First-principles data

When Pb₄Ga₄GeS₁₂ (P4̄2₁c) is calculated with PBEsol, the length of lattice vector a is 12.690 angstrom. Experiment gives it a = 12.673, c = 6.128 Å (tetragonal).
We ran HSE06 on LiYF4 (I41/a) and found that its length of lattice vector a is 5.174 angstrom and its c-axis length is 10.746 angstrom. When it is measured, a = 5.175, c = 10.74 Å (scheelite type).
When Ir3Ge7-type molybdenum antimonide is calculated with MS2, the length of lattice vector a is 9.555 angstrom. Experiment gives it a = 9.559 Å (cubic Ir3Ge7-type, single crystal, X-ray diffraction).
We ran r²SCAN on zincblende cadmium selenide (F4̄3m) and found that its length of lattice vector a is 6.135 angstrom. Measurements on CdSe (F-43m) find a = 6.05 Å (β (cubic)).